With HSE06, we obtain for TlYbO2 in R-3m an electron effective mass m* of 0.48 m0.
With r²SCAN, we obtain for CuMn2Co3O8 in R-3m a magnetic moment per atom of 0.00 μB per atom.
With HSE12s, we obtain for NbCrSe5 in P21/m a computed energy gap of 0.00 eV.
With AK13, we obtain for monoclinic Ag2ScSbS4 in P2/m, no. 10 (remark: doubtful) an electron effective mass m* of 0.25 m0.
Calculations on tetragonal Mn8Ge in I4/mmm, no. 139 with r2SCAN+rVV10 yield a volume of 10.7 Å3/atom.
Calculations on rhombohedral TiAl2MnO6 in R3, no. 146 with r²SCAN (remark: not the ground state) yield a computed energy gap of 1.57 eV.
Calculations on orthorhombic Sn4AuK3 in Pmmn, no. 59 (pressurized to 2 GPa) with HSE06 yield a volume of 33.4 Å3/atom.
Calculations on tetragonal Ga2ZnCoSr in P4/mmm, no. 123 with TM yield a volume of 19.3 Å3/atom.
With LDA, we obtain for In2PAs in P-3m1 a DOS within ~0.4 eV of E_F of 0.420 states/eV per atom.
Calculations on tetragonal NbSc2As3 in I4/mmm, no. 139 with LDA (VWN) yield a computed energy gap of 0.00 eV.
Calculations on orthorhombic Ni3GeS4 in Fmm2, no. 42 with r²SCAN yield a computed energy gap of 0.00 eV.
With BEEF-vdW, we obtain for rhombohedral Sn2NiCoIn2 in R3m, no. 160 a volume of 20.5 Å3/atom.
Calculations on tetragonal ZnHg2Cd2Se5 in I-4m2, no. 119 (+1% axial strain in the [001] direction) with r²SCAN yield an energy relative to the unstrained structure of 0.256 meV atom⁻¹ and a uniaxial stress (tension positive) of 0.299 GPa.
Calculations on trigonal In3As2Sb in P-3m1, no. 164 (+1.2% axial strain in the [0001] direction) with r²SCAN yield a mean transverse strain ε_trans of -0.358 %.
Calculations on orthorhombic MoW5Nb in Fmm2, no. 42 (+2.25% (001) biaxial strain, out-of-plane dimension fixed) with HSE06 yield a computed energy gap of 0.00 eV.
With PBEsol, we obtain for A15 AlMo3 in Pm-3n, no. 223 (+2% axial strain in the [111] direction) a volume of 15.0 Å3/atom.
Calculations on K2NiF4-type dibarium stannate with PBEsol yield a VRH shear modulus G of 54.65 GPa, an E_Hill of 140.6 GPa, a c11 of 195.0 GPa, a c12 of 53.18 GPa and a c13 of 72.54 GPa.
With PBEsol, we obtain for cubic CdSe (cadmium(II) selenide) in Fm-3m, no. 225 (+1.5% [001] uniaxial strain, lateral dimensions fixed) a DOS within ~0.2 eV of E_F of 0.309 states/eV per atom, a mean Fermi velocity ⟨v_F⟩ of 4.187 10⁵ m/s, an energy relative to the unstrained structure of 1.550 meV atom⁻¹ and a uniaxial stress (tension positive) of 1.674 GPa.
Calculations on rhombohedral HgCd3S4 in R3m, no. 160 with AM05 yield a volume of 24.9 Å3/atom.
With LDA, we obtain for monoclinic RhLi5O4 in C2/m, no. 12 a magnetic moment per atom of 0.20 μB per atom.
With GFN1-xTB (tight binding), we obtain for orthorhombic AlGaIn2N4 in Amm2, no. 38 (-0.5% axial strain in the [100] direction) a volume of 14.7 Å3/atom.
With HSE06, we obtain for BaYbCu2Se2F2 in P4mm (on the lattice of BaEuCu2Se2F2) (remark: doubtful: the pseudopotential, basis or grid may have caused an error) an onset energy of strong light absorption (abs. coeff. 10/μm) of 3.503 eV.
With MACE-MPA-0 (machine-learned potential), we obtain for orthorhombic TiVSi4 in F222, no. 22 (under biaxial strain of +3% in the (001) plane) a volume of 13.9 Å3/atom.
With MACE-MPA-0 (machine-learned potential), we obtain for tetragonal NiK2Cl5 in I4mm, no. 107 a ΔE_f of -1.36 eV per atom.
Calculations on cubic Ag2ReCl6 (silver hexachlororhenate(IV)) in Fm-3m, no. 225 with MACE-MPA-0 (machine-learned potential) yield a softest optical mode frequency at q = 0 (negative if unstable) of -113.7 cm-1.
With MACE-MPA-0 (machine-learned potential), we obtain for Li4MgP2 in R-3m a c44 of 4.56 GPa and a Poisson's ratio ν_H in the Hill approximation of 0.314.
With optB88-vdW, we obtain for orthorhombic Cu2AuLa in Amm2, no. 38 (remark: doubtful: it includes the strain energy of another functional's geometry) a ΔE_f of -0.44 eV per atom.
With MACE-MPA-0 (machine-learned potential), we obtain for cubic GaPtNiRu in F-43m, no. 216 a volume of 13.9 Å3/atom.
With r2SCAN+D3(BJ)-ATM, we obtain for triclinic C6H12Se2 in P-1, no. 2 an electron effective mass m* of 2.64 m0.
With r²SCAN, we obtain for rhombohedral RhIr3CaSr in R3m, no. 160 a volume of 18.5 Å3/atom.
With PBEsol, we obtain for rhombohedral Pb5Au2 in R-3m, no. 166 (pressurized to 0.5 GPa) a computed energy gap of 0.00 eV.
With PET-OMat-S (machine-learned potential), we obtain for tetragonal InBi (indium monobismuthide) in P4/nmm, no. 129 a volume of 31.4 Å3/atom. As measured, it has a volume of 29.88 Å³/atom (diffraction).